Calculated properties

DFT-PBEsol run on cubic VO2 [No. 225], on the lattice of WO2 finished: bulk modulus B = 157 GPa [lab value: unstrained VO2 (monoclinic M1, P21/c): bulk modulus 194 GPa (single crystal, 300 K, single-crystal XRD equation of state)]
DFT-PBEsol run on tetragonal VPd5Si [No. 123], on the lattice of TiPd5Si finished: bulk modulus B = 187 GPa
MACE-MPA-0 (machine-learned potential) run on tetragonal Ni3Ir4 [No. 139] finished: bulk modulus B = 310 GPa
PET-OMAD-S (machine-learned potential) run on In5GaP5As [P3m1] finished: bulk modulus B = 64 GPa
SevenNet-l3i5 (machine-learned potential) run on Al5N3O3 [Pmm2] finished: bulk modulus B = 130 GPa
PET-OMat-S (machine-learned potential) run on hexagonal W2Fe3Sb [No. 194] finished: bulk modulus B = 209 GPa
PET-OMAD-S (machine-learned potential) run on rhombohedral ordered ScAs0.5Sb0.5 [No. 166] finished: bulk modulus B = 77 GPa
SevenNet-l3i5 (machine-learned potential) run on monoclinic TaPd7 [No. 12] finished: bulk modulus B = 183 GPa
DFT-PBEsol run on trigonal HgAsP [No. 156] finished: bulk modulus B = 23 GPa
DFT-PBEsol run on vacancy-ordered double perovskite Cs2SnCl6 [Fm-3m] finished: bulk modulus B = 12 GPa
MACE-MPA-0 (machine-learned potential) run on cubic Cr6SnPb [No. 200] finished: bulk modulus B = 145 GPa
MACE-MPA-0 (machine-learned potential) run on tetragonal FePd6Ir [No. 123] finished: bulk modulus B = 188 GPa
DFT-r2SCAN run on V2MnIr9 [P4/mmm] (remark: not the ground state) finished: bulk modulus B = 322 GPa
DFT-PBEsol run on hexagonal Ti4CdSiC2 [No. 187] finished: bulk modulus B = 148 GPa
DFT-HSE06 run on W2CrMn [Fm-3m] finished: bulk modulus B = 313 GPa
PET-OMat-S (machine-learned potential) run on tetragonal MnPt3Ni4 [No. 123] (remark: not the ground state) finished: bulk modulus B = 191 GPa
r2SCAN+rVV10 run on monoclinic ZrTaSnSe6 [No. 8] finished: bulk modulus B = 34 GPa
DFT-PBEsol run on tetragonal ordered Ba0.75Ca0.25Te [No. 123] finished: bulk modulus B = 34 GPa
MACE-MPA-0 (machine-learned potential) run on tetragonal Sr4In2C [No. 141] finished: bulk modulus B = 28 GPa
DFT-PBEsol run on tetragonal Li2MnCl4 [No. 82] finished: bulk modulus B = 19 GPa
WC run on K2TaBr6 [Fm-3m] finished: bulk modulus B = 17 GPa
DFT-r2SCAN run on rhombohedral MgSc2O [No. 166] finished: bulk modulus B = 81 GPa
DFT-PBEsol run on tetragonal MnAg3 [No. 139] (remark: not the ground state) finished: bulk modulus B = 115 GPa
PBEsol+D3(BJ)-ATM run on cubic Au7Al [No. 225] finished: bulk modulus B = 186 GPa
DFT-r2SCAN run on Hf4GaGeC2 [P-6m2] finished: bulk modulus B = 158 GPa
PET-OMat-S (machine-learned potential) run on tetragonal Y3Ru2In [No. 123] finished: bulk modulus B = 83 GPa
DFT-r2SCAN run on Ta3Ru3AgAl [Pmm2] finished: bulk modulus B = 220 GPa
DFT-r2SCAN run on monoclinic GdI3O9 [No. 14] finished: bulk modulus B = 28 GPa
MACE-MPA-0 (machine-learned potential) run on Ta5W2 [C2/m] finished: bulk modulus B = 252 GPa
SevenNet-0 (machine-learned potential) run on PbMg2SeTe2 [P3m1] finished: bulk modulus B = 33 GPa
PET-MAD-S 1.6 (machine-learned potential) run on orthorhombic ordered InP0.6Sb0.4 [No. 44] finished: bulk modulus B = 54 GPa
DFT-r2SCAN run on tetragonal BiSbO4 [No. 141], on the lattice of BiVO4 finished: bulk modulus B = 190 GPa